Calculated properties

Q: What does PBEsol give for Y4LaIn3O12 (P-1)?
A: The formation energy is -2.82 eV/atom.

Task: estimate the PBEsol result for KAlSe2 (I4/mcm) (biaxial ε∥ = -2.4%, (001) plane).
Answer: volume 24.3 Å³/atom

Task: estimate the HSE06+D3 result for AlGaS2Se (Cmc2_1) (biaxial ε∥ = -1.6%, (010) plane).
Answer: volume 20.5 Å³/atom

Q: What does rVV10 give for Mn2CoGe (P4/mmm)?
A: The net magnetic moment is 1.30 μB/atom.
In experiments on Mn2CoGe (F-43m), the saturation moment per atom is 0.7475 μB (polycrystal, 5 K, SQUID).